First-principles data

## NdFe2Ni6Ge3 (C2/c)
PBE results
formation energy: -0.31 eV atom⁻¹

## InCuNiSn (F-43m)
PET-OMat-S (machine-learned potential) results
formation energy: 0.32 eV atom⁻¹

## NiSi (nickel silicide) (P6$_{3}$/mmc, #194)
PBE results
formation energy: -0.40 eV atom⁻¹
expt.: NiSi (Pnma): formation enthalpy = -85.9 kJ/mol

## SnSiGe$_{2}$O$_{8}$ (C2/c, #15)
RPBE results
remark: doubtful: it includes the strain energy of another functional's geometry
formation energy: -1.46 eV atom⁻¹

## Hf$_{2}$Zr$_{2}$CN$_{3}$ (Imm2, #44)
PBE results
remark: doubtful: it includes the strain energy of another functional's geometry
formation energy: -1.64 eV atom⁻¹

## Ge$_{3}$Sb$_{2}$Se$_{3}$Te$_{3}$ (C2/m, #12)
MACE-MPA-0 (machine-learned potential) results
formation energy: -0.13 eV atom⁻¹

## Ga2Sb2SeTe5 (Cm)
PBE+D3(BJ) results
formation energy: -0.16 eV atom⁻¹

## La2TiVO6 (P4/mmm)
PBEsol results
remark: doubtful: it includes the strain energy of another functional's geometry
formation energy: -3.16 eV atom⁻¹

## SnZrSSe$_{3}$ (Pm, #6)
rev-vdW-DF2 results
remark: doubtful: it includes the strain energy of another functional's geometry
formation energy: -0.85 eV atom⁻¹

## rhombohedral PbZrO$_{3}$ (R3m, #160)
LDA results
formation energy: -2.88 eV atom⁻¹

## NdCoCu$_{4}$In intermetallic (Pnma, #62)
PBE results
formation energy: -0.14 eV atom⁻¹

## WTiSe$_{2}$Te$_{2}$ (P-6m2, #187)
PBE+D3(BJ) results
formation energy: -0.50 eV atom⁻¹

## SbBN$_{2}$ (P-62m, #189)
LDA results
remark: doubtful: it includes the strain energy of another functional's geometry
formation energy: 0.20 eV atom⁻¹

## PtGa$_{4}$ intermetallic (Fmmm, #69)
PBEsol results
formation energy: -0.30 eV atom⁻¹

## LiAg$_{2}$ intermetallic (P-3m1, #164)
PET-OMAD-S (machine-learned potential) results
formation energy: -0.10 eV atom⁻¹

## ordered Ga$_{0.5}$Al$_{0.5}$Sb (F-43m, #216)
optB88-vdW results
remark: doubtful: it includes the strain energy of another functional's geometry
formation energy: -0.21 eV atom⁻¹

## CTe3O (Cm)
PBE results
remark: doubtful: it includes the strain energy of another functional's geometry
formation energy: 0.46 eV atom⁻¹

## Fe$_{3}$SSe$_{2}$ (P6$_{3}$/mmc, #194)
PBE results
remark: doubtful
formation energy: -0.07 eV atom⁻¹

## SrCo$_{3}$O$_{4}$ (strontium cobalt oxide) (Pm-3m, #221)
PBE results
formation energy: -0.75 eV atom⁻¹

## GeBiAsTe4 (I-4m2)
PET-OMAD-S (machine-learned potential) results
formation energy: 0.03 eV atom⁻¹

## NbCu2 (P6422)
PET-MAD-S 1.6 (machine-learned potential) results
formation energy: 0.23 eV atom⁻¹

## MoSeTe (Pmn2$_{1}$, #31)
PET-MAD-S 1.6 (machine-learned potential) results
formation energy: -0.25 eV atom⁻¹

## D022 ZrAl3 (I4/mmm)
SevenNet-l3i5 (machine-learned potential) results
formation energy: -0.49 eV atom⁻¹
expt.: ZrAl3 (D023 tetragonal (tI16), I4/mmm): formation enthalpy = -206.4 kJ/mol (298 K, solution calorimetry in liquid Al)

## BaSrHgBi$_{2}$ intermetallic (P3m1, #156)
PBEsol results
formation energy: -0.69 eV atom⁻¹

## Ge$_{2}$BiSb$_{3}$Se$_{8}$ (Cm, #8)
rev-vdW-DF2 results
formation energy: -0.07 eV atom⁻¹

## RuZr$_{2}$NbN$_{4}$ (ruthenium zirconium niobium nitride) (Cmmm, #65)
PBE results
remark: doubtful: it includes the strain energy of another functional's geometry
formation energy: -0.88 eV atom⁻¹

## Cs$_{2}$LiScCl$_{6}$ (cesium lithium scandium chloride) (R-3m, #166)
PBE results
remark: doubtful: it includes the strain energy of another functional's geometry
formation energy: -2.12 eV atom⁻¹

## Ga5As4Sb (Cm)
PBE+D3 results
formation energy: -0.32 eV atom⁻¹

## In$_{4}$GaAlN$_{6}$ (indium gallium aluminum nitride) (P3m1, #156)
r2SCAN results
remark: doubtful: it includes the strain energy of another functional's geometry
formation energy: -0.34 eV atom⁻¹

## GeBi$_{2}$Sb$_{2}$Te$_{7}$ (P3m1, #156)
LDA results
remark: doubtful: it includes the strain energy of another functional's geometry
formation energy: -0.13 eV atom⁻¹

## ordered Sn$_{0.3}$Ge$_{0.3}$Si$_{0.4}$ (Imm2, #44)
PBEsol+SOC results
formation energy: 0.11 eV atom⁻¹

## In3AlP4 (Amm2)
PBE results
formation energy: -0.31 eV atom⁻¹